First-principles data

Within DFT-PBEsol, the (11-20) surface of CoNi (R-3m) (6.1 Å film) is found to have a mean distance to the closest neighbouring atom of 2.358 Å, an extent of the slab's atomic coordinates along the surface normal of 4.720 Å and a closest atom–atom distance of 2.332 Å.

Within DFT-r2SCAN, a N atom occupying an O lattice site (next to 1 Mg and 3 Zn) in trigonal MgZnO2 (P3m1) (8.33% N substitution) is found to have a computed widest gap in the density of states around EF of 1.226 eV and a computed energy of the lowest unoccupied state relative to the highest occupied state of 0.248 eV. As measured, Mg0.5Zn0.5O (alloy) has a band gap of 4.5 eV (film).

A neutral Zr vacancy (site 2 of 2) in tetragonal Zr2GeSiO8 (I-4) (24-atom supercell, referenced to the pure elements) was studied in DFT-PBEsol, where its formation energy equals 17.18 eV.

chalcopyrite AGS(110) (I-42d) (10.0 Å thick layer) was studied in rev-vdW-DF2, where its ionization energy equals 6.14 eV.

Y3LuO6 (Cm) was studied in DFT-PBEsol, where its polycrystalline longitudinal sound velocity equals 5.653 km s⁻¹, its transverse elastic wave velocity in the polycrystal equals 2.669 km s⁻¹ and its ΘD (elastic) equals 379.7 K.

A Zn atom occupying a Ga lattice site in monoclinic InGaO3 (site fraction 1/6) was studied in DFT-PBE, where its total spin magnetic moment of the cell equals 1 μ_B and its maximum site-projected spin moment equals 0.195 μ_B.

anti-CdCl2-type cesium monoxide(11-20) (10.3 Å thick layer) was studied in DFT-PBE, where its CBM depth below vacuum equals 1.44 eV. Experiment gives Cs2O (R-3m) an electron affinity of 0.6 eV (approximate).

hexagonal TaMoC2 (P-6m2) was studied in SevenNet-l3i5 (machine-learned potential) (remark: without LO-TO splitting), where its maximum zone-center phonon frequency (no LO-TO splitting) equals 641 cm⁻¹.

Within DFT-PBE, a neutral interstitial Li atom in orthorhombic SiGe (Cmc21) (biaxially strained by +2.4% in the (10-10) plane, supercell of 32 atoms, germanium-rich) (remark: doubtful: it includes the strain energy of another functional's geometry) is found to have a formation energy of 0.37 eV.

Within DFT (LDA), a (11-20)-oriented film of CdHgS2 (approximately 8 Å thick, {110} in cubic notation, with selenium replacing the outermost sulfur) is found to have an ionization energy of 5.74 eV.

Within DFT-PBEsol, the (10-10) surface of wurtzite ZnS (P63mc) (6.6 Å film) is found to have an ionization energy of 5.97 eV. As measured, ZnS (phase not stated) has an ionisation energy of 7.5 eV (photothreshold).

A neutral N self-interstitial in rhombohedral Zr3CN (R3c) (supercell of 30 atoms) was studied in DFT-r2SCAN, where its near-Fermi-level density of states (DOS, window half-width ≈ 0.4 eV) equals 0.480 states/eV per atom.

The (110) surface of zinc-blende GaP (F-43m) (7.8 Å film) was studied in DFT-PBEsol, where its ionization energy equals 5.40 eV. When it is measured, the ionisation energy is 6.01 eV ((110) face).

A neutral Cd vacancy in trigonal CdZnSeTe (P3m1) (supercell of 36 atoms) was studied in DFT-PBE, where its average displacement of first-nearest-neighbor atoms away from the defect site equals -0.189 Å and its maximum displacement of a host atom from its unrelaxed position equals 0.212 Å.

monoclinic HfWO4 (Pc) was studied in DFT (LDA) (remark: doubtful: the average over energy may be far from the value at the Fermi level itself, and can even change the other way), where its near-Fermi-level density of states (DOS, window half-width ≈ 0.4 eV) equals 0.364 states/eV per atom.

Within r2SCAN+rVV10, hexagonal Pd2BiSb(11-20) (P-6m2) (10.5 Å thick layer) is found to have an E_vac − EF of 4.60 eV.

Within DFT-r2SCAN, a neutral In vacancy in wurtzite indium mononitride (P63mc) (supercell of 36 atoms) is found to have a total spin magnetic moment of the cell of 3.074 μ_B and a maximum site-projected spin moment of 0.644 μ_B.

A neutral Mo-on-Se antisite (next to 3 W) in hexagonal WMoSe4 (P-6m2) (24-atom supercell, referenced to the pure elements) was studied in SevenNet-0 (machine-learned potential) (remark: doubtful: it includes the strain energy of another functional's geometry), where its formation energy equals 3.77 eV.

rhombohedral Pd6Te5Se (R32) was studied in AM05 (remark: doubtful: it includes the strain energy of another functional's geometry), where its formation energy equals -0.35 eV/atom.

A neutral Zn vacancy (site 1 of 4) in trigonal CdZn2S3 (P3m1) (36-atom supercell, referenced to the pure elements) was studied in optB88-vdW (remark: doubtful: it includes the strain energy of another functional's geometry), where its formation energy equals 4.14 eV.

monoclinic aluminum orthotantalate(001) (C2/m) (18.4 Å thick layer) was studied in HSE03, where its CBM depth below vacuum equals 2.59 eV.

Within DFT-PBE, a neutral Bi-on-Sn antisite in hexagonal Cu2SnBi (P-6m2) (supercell of 32 atoms) is found to have a near-Fermi-level density of states (DOS, window half-width ≈ 0.4 eV) of 0.357 states/eV per atom.

orthorhombic SnGeO4(100) (Cmmm) (9.7 Å thick layer) was studied in PBE+D3 (remark: doubtful: it includes the strain energy of another functional's geometry), where its surface formation energy equals 1.32 J/m^2.

orthorhombic Al2SnO5 (Cmcm) was studied in DFT-PBEsol, where its ΘD (elastic) equals 617.5 K.